Calculated properties

| compound | space group | system | lab value | theory | remark | result |
|---|---|---|---|---|---|---|
| Y2MoNbSi2 | P-4m2 | - | - | PET-OMat-S (machine-learned potential) | - | E_f -0.6 eV/atom |
| zinc orthovanadate | P-1 | at 10 GPa | - | r2SCAN meta-GGA | - | mean atomic volume 11 Å3/atom |
| LiScI4 | P2/m | - | - | DFT-LDA | without LO-TO splitting | ω_max(Γ) 287 cm⁻¹ |
| Nb2Pd | I4/mcm | -2.4% biaxial strain in the (001) plane | - | MACE-MPA-0 (machine-learned potential) | - | mean atomic volume 17 Å3/atom |
| CaO2 | C2/c | - | - | DFT-LDA | - | theoretical bandgap energy 3.0 eV |
| ordered Sr0.25Ba0.75S | P4/mmm | - | - | HSE06 hybrid DFT | - | crystal density 4.122 g/cm3; mean nearest-neighbour distance 3.105 Å; cell length a 4.475 Å; c 12.63 Å; average distance from the Ba site to its 6 nearest neighbors 3.172 Å |
| Ag2Ga2STe3 | C2 | - | - | HISS+SOC | - | mean atomic volume 28 Å3/atom |
| K3BrI2 | P-3m1 | - | - | HSE06 hybrid DFT | - | theoretical direct band gap 4.806 eV |
| CaZnOTe | P63mc | - | - | DFT (PBEsol) | - | stiffness matrix element C13 29.52 GPa; stiffness matrix element C33 77.45 GPa; stiffness matrix element C44 21.43 GPa; Poisson's ratio ν_H in the Hill approximation 0.292; longitudinal sound speed in the polycrystalline material 4.277 km s⁻¹; transverse wave speed c_T in a polycrystalline solid 2.318 km s⁻¹ |
| Al6AsSb5 | P3m1 | - | - | DFT-LDA | - | electron band mass 0.12 m_e |
| ordered Cs2SiAs1.5P0.5 | Cm | - | - | r2SCAN meta-GGA | - | m_h* (harmonic average over directions) 0.784 m_e; maximum zone-centre vibrational frequency of the computational cell 449.3 cm⁻¹; Cs2SiP2–Cs2SiAs2 mixing energy (Ibam endmembers as reference) 0.945 meV/atom |
| ordered ZnS0.25Se0.5Te0.25 | Amm2 | - | - | HSE06 hybrid DFT | - | theoretical bandgap energy 1.7 eV |
| tetragonal KN3 | I4/mcm | - | highest zone-centre phonon = 2030 cm⁻¹ (powder, IR spectroscopy) | DFT (PBEsol) | without LO-TO splitting | ω_max(Γ) 2099 cm⁻¹ |
| ordered In0.5Al0.5Sn | P4/mmm | - | - | PET-MAD-S 1.6 (machine-learned potential) | - | stiffness matrix element C11 55.59 GPa; stiffness matrix element C12 44.33 GPa; stiffness matrix element C13 41.84 GPa; stiffness matrix element C33 49.94 GPa; stiffness matrix element C44 11.35 GPa |
| KNaBaSn | F-43m | - | - | r2SCAN+D3(BJ) | - | theoretical direct band gap 1.051 eV |
| ordered Sc0.75Al0.25N | Amm2 | - | - | r2SCAN meta-GGA | - | theoretical bandgap energy 2.7 eV |
| Pd5Mg | P-62m | - | - | DFT (PBEsol) | doubtful | D(E) averaged from about 0.2 eV below to about 0.2 eV above E_F 1.238 states/eV per atom |
| TlZnRhI6 | P312 | - | - | HSE06 hybrid DFT | - | softest optical mode frequency at q = 0 (negative if unstable) 20.26 cm⁻¹ |
| AgBiF4 | P4/mmm | - | - | r2SCAN meta-GGA | - | cell length a 3.957 Å; c 5.816 Å; crystal density 7.162 g/cm3; mean nearest-neighbour distance 2.404 Å |
| Lu3AlC | Pm-3m | on the lattice of Y3AlC | - | r2SCAN meta-GGA | - | softest optical mode frequency at q = 0 (negative if unstable) 81.73 cm⁻¹ |
| CdMgPtSb | F-43m | - | - | HSE06 hybrid DFT | - | mean atomic volume 20 Å3/atom |
| titanium monoselenide | P63/mmc | -0.5% uniaxial strain along [0001] | - | PET-OMAD-S (machine-learned potential) | without LO-TO splitting | ω_max(Γ) 285 cm⁻¹ |
| KScO2 | P63/mmc | - | - | DFT-LDA | - | E_f -3.1 eV/atom |
| HfAuGa | F-43m | - | - | r2SCAN meta-GGA | - | cell length a 6.225 Å; crystal density 12.26 g/cm3; mean nearest-neighbour distance 2.695 Å |